CsNaOsO$_4$ (I$\bar{4}$); MACE-MPA-0 (machine-learned potential); second-order elastic constant C$_{44}$ 2.22 GPa; ν (Hill average) 0.372; aggregate compressional wave velocity V$_P$ 2.367 km/s; v$_t$ (polycrystal) 1.068 km/s; elastic Debye temperature θ$_D$ 124.6 K
MnPt (platinum manganese) (Amm2); PBEsol (remark: not the ground state); atomic volume 14.4 Å3/atom; vs measured: MnPt (P4/mmm): volume 14.66 Å³/atom (diffraction)
As$_2$SeSBr$_2$ (Pm); rVV10; CBM effective mass 0.24 m_e
ordered Si$_{0.5}$Sn$_{0.5}$ (P$\bar{3}$m1), +2% strain applied along the [11$\bar{2}$0] axis; PBE0 (remark: doubtful); calculated band gap 1.31 eV